When CaO2 (space group Pna21) is calculated with DD-r2SCANH, the calculated E_g is 7.41 eV. We ran DFT-r2SCAN on Cd2SeTe (space group P4/nmm) (uniaxially strained by +3% along [100]) and found that its density of electronic states g(E) within roughly 0.2 eV on either side of the Fermi level is 0.230 states/eV per atom, its ΔE vs. the undeformed cell is 4.047 meV/atom and its σ_uniaxial (tensile > 0) is 1.771 GPa. We ran TPSS on FeMoP2Sr (space group I-4m2) and found that its density of electronic states g(E) within roughly 0.2 eV on either side of the Fermi level is 0.461 states/eV per atom, its electron spin polarization in an energy window around E_F is -15.99 % and its largest on-site spin moment is 2.065 Bohr magnetons. When HfO8Zr3 (space group P422) is calculated with DFT-PBEsol, the median energy of optical transitions is 8.250 eV. When InNbS3 (space group P21/m) (biaxial ε_∥ = -0.5%, (100) plane) is calculated with r2SCAN-L, the density of electronic states g(E) within roughly 0.2 eV on either side of the Fermi level is 0.208 states/eV per atom. When Mo2Pt2Se5Te3 (space group Pm) is calculated with rev-vdW-DF2, the theoretical density is 8.298 g cm⁻³, the average nearest-neighbor distance is 2.566 Å, the cell length a is 6.096 Å, the cell parameter along the b axis is 3.584 Å, the c-axis length is 12.45 Å and the β (conventional cell) is 90.75 degrees. When Nb7Ta2 (space group C2/m) (at 8 GPa) is calculated with DFT-r2SCAN, the theoretical density is 10.79 g cm⁻³, the average nearest-neighbor distance is 2.794 Å, the minimum first-shell distance around Nb is 2.780 Å, the longest center-to-vertex distance in the Nb coordination polyhedron is 3.311 Å and the change in cell volume is -4.026 %. We ran OFR2 on AgSbTe2 (space group Cmmm) and found that its volume per atom is 26.9 A^3/atom. In the lab, AgSbTe2 (P4/mmm) shows a volume of 27.91 Å³/atom (293 K, diffraction). When Hf4O4S3Te (space group Pmm2) is calculated with r2SCAN+D3(BJ), the volume per atom is 14.2 A^3/atom. We ran PBEsol+SOC on Mn6GaGe (space group P-6m2) and found that its magnetization M is 2.29 μB/atom. We ran DFT-PBEsol on Ga5PtZr3 (space group P-62m) and found that its theoretical density is 8.804 g cm⁻³, its average nearest-neighbor distance is 2.637 Å, its cell length a is 6.639 Å, its c-axis length is 4.039 Å and its average distance from the Zr site to its 15 nearest neighbors is 3.100 Å. When G-phase Al12Mn (biaxial ε_∥ = -1.5%, (001) plane) is calculated with DFT-r2SCAN, the theoretical density is 3.166 g cm⁻³, the average nearest-neighbor distance is 2.623 Å, the minimum first-shell distance around Mn is 2.615 Å, the longest center-to-vertex distance in the Mn coordination polyhedron is 2.639 Å and the (001) out-of-plane strain is 0.793 %. We ran DFT-r2SCAN on Cs2CaCd2S4 (space group C2/m) and found that its bulk elastic modulus is 29 GPa. When chalcopyrite CuGaS2 (uniaxially strained by -1% along [110]) is calculated with CHGNet 0.3.0 (machine-learned potential), the ΔE vs. the undeformed cell is 0.251 meV/atom and the σ_uniaxial (tensile > 0) is -0.352 GPa. When AlN2Nb3 (space group P63/mmc) (biaxial ε_∥ = -3%, (0001) plane) is calculated with HISS, the calculated E_g is 0.00 eV. We ran DFT-PBEsol on Mg2RuH6 (space group Fm-3m) (-1% uniaxial strain along [111]) and found that its volume per atom is 7.8 A^3/atom. We ran DFT-HSE06 on Ge3Nb2Si3Ti (space group C2) and found that its volume per atom is 15.0 A^3/atom. When FeNiZr4 (space group I422) is calculated with DFT-HSE06, the E_f is 0.02 eV/atom. When AuCl4K5 (space group C2/m) is calculated with PET-OMAD-S+D3(BJ) (machine-learned potential), the volume per atom is 29.6 A^3/atom. When Co3Fe2Ni2Pd (space group Cmmm) is calculated with DFT-HSE06, the magnetization M is 1.69 μB/atom. We ran OFR2 on As2In5N3 (space group I4/mmm) (at 6 GPa) and found that its density of electronic states g(E) within roughly 0.2 eV on either side of the Fermi level is 0.368 states/eV per atom. When Au2Mg3Ru (space group P4/mmm) is calculated with DFT (LDA), the E_f is -0.35 eV/atom. When HfNZr2 (space group Cmmm) is calculated with DFT-r2SCAN, the density of electronic states g(E) within roughly 0.2 eV on either side of the Fermi level is 0.477 states/eV per atom and the average Fermi velocity is 4.277 10⁵ m/s. When MnS2 (space group R-3m) (in the TiS2 lattice) is calculated with r2SCAN+rVV10, the magnetization M is 1.00 μB/atom.